| Formula | Symmetry | System | measured | Method | Remark | Result |
|---|---|---|---|---|---|---|
| Mo₂NbReS₈ | - | isolated sheet, both in-plane lattice constants changed by +3% | - | DFT-PBE | - | CBM depth below vacuum 4.90 eV |
| CHfNZr | Cm | (010)-plane biaxial strain: +2% | - | DFT-PBE | - | electronic density of states near the Fermi level (within about 0.2 eV) 0.256 states/eV per atom; strain energy per atom 15.74 meV per atom; mean in-plane stress (negative in compression) 10.02 GPa |
| Pt7Au | Fm-3m | - | - | DFT-PBE | - | average volume per atom 15.8 A^3/atom |
| Cd₃Se₂SnTe₂ | Pm | in the unit cell of SnGe₃Se₂Te₂ | - | rev-vdW-DF2 | - | electronic density of states near the Fermi level (within about 0.2 eV) 0.228 states/eV per atom |
| AlB2-type B₂V | - | (0001)-plane biaxial strain: -1% | - | DFT-PBE | - | min. optical phonon freq. at Γ (imag. as negative) 477.5 cm^-1 |
| GeSiS4 | I-4 | - | - | DFT-PBE | - | calculated smallest direct gap 2.491 eV |
| Sc₂Se₂Te | R3m | - | - | SCAN | - | me* 0.44 m₀ |
| ClNPbZn | P3m1 | +3% biaxial strain parallel to (0001), zero out-of-plane strain | - | rev-vdW-DF2 | - | directionally averaged hole effective mass (harmonic mean) 1.313 m₀; strain energy per atom 9.209 meV per atom; mean in-plane stress (negative in compression) 2.354 GPa |
| hexagonal K₃Sb | - | - | volume 42.02 Å³/atom (diffraction) | PW91 | - | average volume per atom 43.5 A^3/atom |
| BeCdSSe | R3m | - | - | HSE06@PBE | - | calculated smallest direct gap 2.907 eV |
| Co3Al2GeO8 | Imm2 | - | - | DFT-r2SCAN | - | largest atomic spin magnetic moment 2.436 μ_B |
| K₂NaO₁₃V₆ | C2/m | - | - | PBE+U | - | largest atomic spin magnetic moment 1.460 μ_B |
| Li2GaAlO4 | C2/m | +2% biaxial strain in the (001) plane | - | PET-MAD-S 1.6 (machine-learned potential) | - | strain energy per atom 5.610 meV per atom; mean in-plane stress (negative in compression) 5.117 GPa |
| SiO2 | P42/mnm | on the lattice of GeO2 | unstrained SiO2 (amorphous): Poisson's ratio 0.17 (glass), transverse speed of sound 3.75 km/s (approximate), Debye temperature 494 K (from elastic constants, Spectrosil fused silica, sound velocities); unstrained SiO2 (amorphous, fused silica): Young's modulus 69 GPa (fiber); unstrained SiO2 (amorphous, vitreous): shear modulus 31 GPa (298 K); unstrained SiO2 (quartz, P3121): longitudinal speed of sound 5.74 km/s (single crystal, natural) | DFT-PBE | doubtful | shear modulus (VRH average) 84.35 GPa; Young's modulus E in the Hill approximation 177.8 GPa; ν_VRH 0.054; vL (polycrystal) 7.231 km s⁻¹; aggregate shear-wave velocity VS 4.965 km s⁻¹; θD from the mean sound velocity 754.2 K |
| LiMg₂Pt | Fm3̄m | - | - | DFT-PBE | - | min. optical phonon freq. at Γ (imag. as negative) 154.2 cm^-1 |
| α-SiZr | Pnma | (010)-plane biaxial strain: -0.75% | unstrained SiZr (Pnma): volume 17.41 Å³/atom (diffraction) | PET-OMAD-S (machine-learned potential) | - | average volume per atom 17.1 A^3/atom |
| CoNi₃Si₈ | Cmmm | - | - | PET-OMat-S (machine-learned potential) | - | average volume per atom 13.1 A^3/atom |
| vacancy-ordered double perovskite Br₆Cs₂Pd | - | - | band gap 1.6 eV (indirect) | GW (G0W0@PBE) | - | calculated E_gap 2.35 eV |
| ordered Zr₀.₅Ti₀.₅O₂ | P4̄m2 | - | Zr0.5Ti0.5O2 (alloy, Pbcn): band gap 3.65 eV (diffuse reflectance at room temperature) | DFT-r2SCAN | - | calculated E_gap 2.81 eV |
| CoGe₃Pd₂Ti₃ | Amm2 | - | - | MACE-MPA-0 (machine-learned potential) | - | min. optical phonon freq. at Γ (imag. as negative) 79.83 cm^-1 |
| FePt₃ | P4/mmm | uniaxial [001] strain of +0.8% | unstrained Fe0.25Pt0.75 (alloy, Fm-3m): saturation moment per atom 0.94 μB (4.2 K, magnetization) | DFT-PBEsol | - | magnetization M 0.00 μ_B/atom |
| HoSi₈V₄ | I4/mmm | - | - | DFT-PBE | - | cell length a 8.557 Å; cell length c 5.068 Å |
| GeS2 | - | sheet, +1.6% biaxial strain in its plane | - | DFT-PBEsol | - | CBM depth below vacuum 4.39 eV |
| NbS₈Ti₂V | Pmmm | - | - | DFT-PBE | - | magnetization M 0.09 μ_B/atom |